## NaSrPO4 (P61)
r2SCAN results
calculated band-gap energy: 5.24 eV

## NaTa₃N₅ (Cmcm)
r2SCAN results
calculated band-gap energy: 0.00 eV

## K₆MgTe₄ (P6₃mc)
r2SCAN+rVV10 results
calculated band-gap energy: 2.29 eV

## Ruddlesden-Popper Sr₂TiO₄ (I4/mmm)
HSE06 results
calculated band-gap energy: 3.54 eV
measured: band gap 3.52 eV (powder, 295 K, diffuse reflectance)

## ScAl(BO₃)₂ (R3̄)
HSE06 results
calculated band-gap energy: 6.44 eV

## Gd₃YO₆ (Ia3̄)
HSE06 results
calculated band-gap energy: 5.28 eV

## Na₂HgGeSe₄ (I4̄)
HSE06 results
calculated band-gap energy: 2.15 eV

## Ba₄SnS₅ (Cm)
G0W0 with spin-orbit coupling results
calculated band-gap energy: 2.44 eV

## Ba₄Cd (I4/mmm)
r2SCAN results
calculated band-gap energy: 0.00 eV

## Ba(SH)₂ (P3̄m1)
HSE06 results
calculated band-gap energy: 4.23 eV

## Sr₂CaTi₃O₉ (P4/mmm)
HSE06 results
calculated band-gap energy: 3.36 eV

## Zr2Si (I4/mcm)
r2SCAN results
calculated band-gap energy: 0.00 eV
measured: band gap 0 eV (tetragonal, metallic, no gap)

## SrY₂F₈ (C2/m)
r2SCAN results
calculated band-gap energy: 7.90 eV

## LiPrS₂ (R3̄m)
HSE06 results
remark: 4f levels left out
calculated band-gap energy: 2.59 eV

## InS (Pnnm)
HSE06 results
calculated band-gap energy: 2.20 eV
measured: band gap 2.07 eV (β, orthorhombic, indirect)

## Ag₂ZnSiTe₄ (I4̄)
HSE06 results
calculated band-gap energy: 1.52 eV

## In4Sb3P (Pmm2)
HSE06 results
remark: without spin-orbit coupling
calculated band-gap energy: 0.23 eV

## MgBe₂Se₃ (Cmc2₁)
HSE06 results
calculated band-gap energy: 4.37 eV

## CuAlGeTe₄ (I4̄)
r2SCANh results
calculated band-gap energy: 0.97 eV

## monoclinic Y₄Al₂O₉
HSE06 results
calculated band-gap energy: 6.04 eV

## TlDyS₂ (R3̄m)
HSE06 results
remark: 4f levels left out
calculated band-gap energy: 2.05 eV

## LiGa₂V₃O₈ (R3̄m)
HSE06 results
calculated band-gap energy: 2.90 eV

## Bi₂Ge₃Se₆ (R3̄m)
HSE06 results
calculated band-gap energy: 0.54 eV

## cubic double perovskite Ba₂MgWO₆
r2SCAN results
calculated band-gap energy: 3.33 eV